KV2O4(IO3)3 in Ima2 by MS2 → lattice parameter along the a axis 13.780 angstrom, unit-cell edge length b 10.230 angstrom, lattice parameter c 8.038 angstrom [experiment: a = 14.136, b = 10.201, c = 8.064 Å (293 K, diffraction, on the paper's own axes)]
CdFe₂O₄ spinel ferrite by RPBE (remark: in its own antiferromagnetic order) → net magnetic moment μ 0.00 μB/atom
Pb₂NbO₂(SeO₃)₂Cl in P2₁, no. 4 by rev-vdW-DF2 → E_form -1.54 eV atom⁻¹
B32 LiIn by r2SCAN+rVV10 → E_form -0.35 eV atom⁻¹
BiVO₂(SeO₃)₂ in P2₁/c, no. 14 by r2SCAN+D4 → calculated energy gap 2.46 eV
Na₂Be₄(B₂O₅)(BO₃)₂ in P1, no. 1 by optB86b-vdW → volume 9.7 Å3/atom
α-CsCl in Pm-3m by MS2 → vL 2.79 km s⁻¹, speed of sound (shear) 1.60 km s⁻¹, ΘD 160 K [experiment: longitudinal speed of sound = 2.809 km/s (CsCl type, 298 K, Hill average from single-crystal constants, ultrasonic pulse), transverse speed of sound = 1.585 km/s (CsCl structure, polycrystal, derived from elastic constants and density, VRH average), Debye temperature = 159 K (CsCl structure, 298 K, from elastic constants, from room-temperature elastic constants)]
GdScS₃ in Pnma, no. 62 by revPBE+D3 → calculated energy gap 1.25 eV [experiment: band gap = 2.1 eV (optical band gap)]
orthorhombic LaRhO₃ by vdW-DF2 → lattice parameter along the a axis 5.985 angstrom, unit-cell edge length b 8.100 angstrom, lattice parameter c 5.662 angstrom [experiment: a = 3.94 Å (perovskite type, on the paper's own axes)]
orthorhombic GeS, structure relaxed with r2SCAN+rVV10 by G0W0@r2SCAN → calculated energy gap 1.84 eV [experiment: band gap = 1.77 eV (298 K)]
alpha-MnS in Fm-3m by r2SCAN → volume 17.2 Å3/atom [experiment: volume = 17.82 Å³/atom (diffraction)]
tetragonal Mn₂Sb by BEEF-vdW → lattice parameter along the a axis 4.022 angstrom, lattice parameter c 6.608 angstrom [experiment: a = 4.09, c = 6.57 Å (C38 type)]
Ag by OFR2 → volume 16.8 Å3/atom [experiment: volume = 17.06 Å³/atom (diffraction)]
cubic BaSnO₃ in Pm3̄m, no. 221, r²SCAN-relaxed geometry by DD-r2SCANH with spin-orbit coupling → calculated energy gap 3.56 eV [experiment: band gap = 3.1 eV (perovskite)]
KAg2SbS4 in I-42m by vdW-DF-cx → volume 24.5 Å3/atom [experiment: volume = 25.01 Å³/atom (diffraction)]
Ru₂Ge₃ in P4̄c2, no. 116 by r2SCAN+D3 → calculated energy gap 0.44 eV [experiment: band gap = 0.34 eV (tetragonal (high-temperature), high-temperature phase, from resistivity, resistivity vs temperature)]
cotunnite-type SrH₂ by HSE06 → calculated energy gap 4.16 eV
Heusler Pd₂HfGa by PBEsol → lattice parameter along the a axis 6.338 angstrom
sphalerite-type CuF by HSE06 → lattice parameter along the a axis 4.871 angstrom
L12 CrPt₃ by r2SCAN (remark: in its own antiferromagnetic order) → net magnetic moment μ 0.00 μB/atom [experiment: saturation moment per atom = 0.545 μB (Cu3Au type, 0 K, ordered state)]
rubidium-intercalated graphite (RbC₈) by PBE0 → E_form -0.03 eV atom⁻¹ [experiment: formation enthalpy = -11.6 kcal/mol (298 K)]
rock-salt TmTe in Fm3̄m, no. 225, 4f electrons treated as valence by revPBE → Γ-point TO mode frequency 111 cm-1 [experiment: zone-centre TO phonon = 115 cm⁻¹ (IR reflectivity)]
NaBrO₃ in P2₁3, no. 198 by r2SCAN+rVV10 → lattice parameter along the a axis 6.609 angstrom [experiment: a = 6.703 Å (cubic)]
stannite Cu₂ZnGeSe₄ by vdW-DF3-opt2 → E_form -0.33 eV atom⁻¹
FeSi-type MnSi by optB86b-vdW → spin magnetic moment of Mn 0.96 μB [experiment: ordered moment = 0.4 μB (cubic B20, for Mn, helimagnetic ordered state)]
rhombohedral BiI₃ by rVV10 → E_form -0.44 eV atom⁻¹ [experiment: formation enthalpy = -151 kJ/mol (298 K)]
hexagonal Fe₂P by vdW-DF3-opt2 → volume 10.8 Å3/atom [experiment: volume = 10.77 Å³/atom (diffraction)]
CsOH in Cmc2₁, no. 36 by PBE0 → lattice parameter along the a axis 4.386 angstrom, unit-cell edge length b 11.612 angstrom, lattice parameter c 4.513 angstrom
Ba₄Ga₄SnSe₁₂ in P4̄2₁c, no. 114 by r2SCAN+D4 → lattice parameter along the a axis 13.699 angstrom, lattice parameter c 6.500 angstrom [experiment: a = 13.607, c = 6.51 Å (153 K, diffraction)]
D022 VNi₃ by optB86b-vdW → lattice parameter along the a axis 3.503 angstrom, lattice parameter c 7.155 angstrom [experiment: a = 3.542, c = 7.173 Å (D022)]
Li₂MoO₄ in R3̄, no. 148 by rev-vdW-DF2 → E_form -2.29 eV atom⁻¹ [experiment: formation enthalpy = -363.36 kcal/mol (298 K)]
zircon-type ErVO₄ by rVV10 (remark: 4f levels left out) → calculated smallest direct gap 2.78 eV